Task: estimate the optB88-vdW result for a sheet of 1T-TiSe2 (space group P-3m1) (3 layers) (remark: doubtful).
Answer: work function 5.58 eV

Q: What does DFT-PBEsol give for the (101) surface of Ta2Si (space group I4/mcm) (9.7 Å film)?
A: The surface energy is 2.88 J/m².

In experiments on NaCl (Fm-3m), the band gap is 8.5 eV.
Q: What does PBE0@PBE give for halite (sodium chloride)?
A: The calculated smallest direct gap is 7.096 eV.

Task: estimate the DFT-PBE result for Ag1 Cu3 O2 (space group R-3m, rhombohedral).
Answer: electron effective mass 0.96 electron masses

Task: estimate the SevenNet-0 (machine-learned potential) result for TaNbC2 (space group P-6m2).
Answer: formation energy -0.39 eV per atom

Q: What does SevenNet-l3i5 (machine-learned potential) give for HZO (space group P2<sub>1</sub>2<sub>1</sub>2<sub>1</sub>, orthorhombic)?
A: The volume is 12.0 Å³ per atom.

Q: What does SevenNet-0 (machine-learned potential) give for Ga1 Li2 P1 Te1 (space group P4/mmm, tetragonal)?
A: The shear modulus (Hill average) is 18.07 GPa, the Young's modulus (Hill average) is 47.44 GPa, the elastic constant C11 is 89.44 GPa, the elastic constant C12 is 46.27 GPa, the elastic constant C13 is 16.16 GPa and the elastic constant C33 is 60.85 GPa.

Q: What does DFT (r2SCAN) give for substitutional copper on the lithium site (site 1 of 2) in Li4 Nb3 Ti1 (space group R-3m, rhombohedral) ((111)-oriented, in-plane biaxial strain of -1%, 1 of 16 sites doped)?
A: The density of states within about 0.4 eV of the Fermi level is 0.605 states/eV per atom.

Task: estimate the DFT-PBEsol result for a Cd1 Mg1 O3 Zn1(11-20) slab (space group P3m1, trigonal) (film 10.1 angstroms in thickness).
Answer: calculated band gap 1.02 eV

Task: estimate the DFT-PBEsol result for a Ba1 Bi1 Li1(11-20) slab (space group P-6m2, hexagonal) (film 12.1 angstroms in thickness) (remark: doubtful: the gap is so narrow that the bands may be crossed or inverted).
Answer: calculated band gap 0.07 eV

Q: What does DFT-PBEsol give for neutral interstitial lithium in hexagonal diamond silicon (space group P6<sub>3</sub>/mmc, hexagonal) (48-atom supercell, referenced to the pure elements)?
A: The formation energy is 0.15 eV.

Task: estimate the DFT-PBE result for Pd1 S1 Se1 (space group Pca2<sub>1</sub>, orthorhombic).
Answer: calculated gap between filled and empty levels 0.000 eV